First-principles data

- rhombohedral In2 La1 O6 Sc1 (space group R-3), uniaxial strain ∥ [11-20]: -1.6%: SevenNet-l3i5+D3(BJ) (machine-learned potential) volume 15 Å³ per atom
- trigonal Ga1 O6 S1 Sb1 (space group P312): r2SCAN+D3(BJ) lowest optical phonon at the zone centre (negative if imaginary) -114.7 cm⁻¹, mean electronic relative permittivity 5.361, long-wavelength refractive index (mean over directions) 2.315
- RbKCaH4 (space group I4mm): DFT (LDA) lowest optical phonon at the zone centre (negative if imaginary) 69.23 cm⁻¹
- cubic Ni3 Sb1 (space group Pm-3m): DFT-r2SCAN volume 13 Å³ per atom; vs experiment: Ni3 Sb1 (Pmmn): volume 13.02 Å³/atom (diffraction)
- rhombohedral Ag1 Lu2 Sc3 Se8 (space group R3m): DFT-r2SCAN electron effective mass 0.59 electron masses
- Mg3ZnO4 (space group Pm-3m), -4.5% uniaxial strain along [111], other dimensions held: GW (G₀W₀@r2SCAN) calculated band gap 5.2 eV
- Cu2In2B (space group Immm): DFT (LDA) density of states within about 0.2 eV of the Fermi level 0.359 states/eV per atom
- tetragonal Ca1 Fe1 Pt1 Si2 (space group I-4m2): DFT-PBEsol bulk modulus 134 GPa
- monoclinic ordered Al0.5Ga0.5Te (space group Cm): r2SCAN+D3(BJ) mean distance from Ga to its 4 nearest neighbours 2.633 Å, mean distance from Al to its 4 nearest neighbours 2.609 Å
- monoclinic trihafnium tetranitride (Hf3N4) (space group C2/m), -2.25% isotropic strain within the (001) plane: HSE12s calculated band gap 1.8 eV; vs experiment: unstrained Hf3N4 (I-43d): band gap 1.8 eV (at an unstated temperature, by x-ray absorption and emission)
- tetragonal Ni1 Ru1 Y2 (space group P4/mmm): DFT-HSE06 (remark: without LO-TO splitting) highest zone-center phonon 227 cm⁻¹
- CdMgAsO4F (space group C2/c): r2SCAN+D3(BJ)-ATM (remark: doubtful) hole mass (harmonic mean over directions) 4.621 m_e
- wurtzite magnesium telluride, under +3% shear between [11-20] and [1-100]: DFT-r2SCAN (remark: without LO-TO splitting) highest zone-center phonon 265 cm⁻¹
- rhombohedral Ag1 Cu1 F6 (space group R-3), -1.2% isotropic strain within the (11-20) plane: DFT-PBEsol volume 13 Å³ per atom
- trigonal As2 Cu2 Pb1 Sr1 (space group P-3m1): DFT-r2SCAN lowest optical phonon at the zone centre (negative if imaginary) 45.21 cm⁻¹
- hexagonal Ba1 Cu1 Ge1 (space group P6_3/mmc): DFT-PBEsol volume 25 Å³ per atom
- monoclinic silicon(IV) oxide (SiO2) (space group P2_1/c), ε_biax = +1.5% in the (100) plane, all other strains zero: DFT-PBEsol (remark: without LO-TO splitting) highest zone-center phonon 1189 cm⁻¹; vs experiment: unstrained SiO2 (P42/mnm): highest zone-centre phonon 966.2 cm⁻¹ (Raman)
- orthorhombic C2 Mo1 N2 Ti3 (space group Cmmm): HISS density of states within about 0.2 eV of the Fermi level 0.237 states/eV per atom
- orthorhombic C1 Hf4 N1 (space group Cmmm): DFT-PBEsol phonon-limited resistivity at 300 K 23 μΩ cm
- tetragonal ordered LiMg0.5Zn0.5As (space group P-4m2): DFT-PBEsol (remark: doubtful) static dielectric constant 16
- trigonal ordered Ba0.5Sr0.5AlGaO4 (space group P-3): DFT-PBEsol volume 14 Å³ per atom
- AlB4N5 (space group R3m), +0.5% biaxial strain in the (0001) plane: GFN1-xTB (tight binding) calculated band gap 1.2 eV
- YInO3 (space group Pnma), -1.5% biaxial strain in the (001) plane: DFT-HSE06 calculated smallest direct gap 4.417 eV, energy relative to the unstrained cell 5.175 meV/atom, mean in-plane stress, positive in tension -4.359 GPa
- orthorhombic Ga1 Mg1 Ti1 Zn1 (space group Pmmm): r2SCAN+D3(BJ)-ATM density of states within about 0.2 eV of the Fermi level 0.417 states/eV per atom, mean Fermi velocity 4.671 10⁵ m/s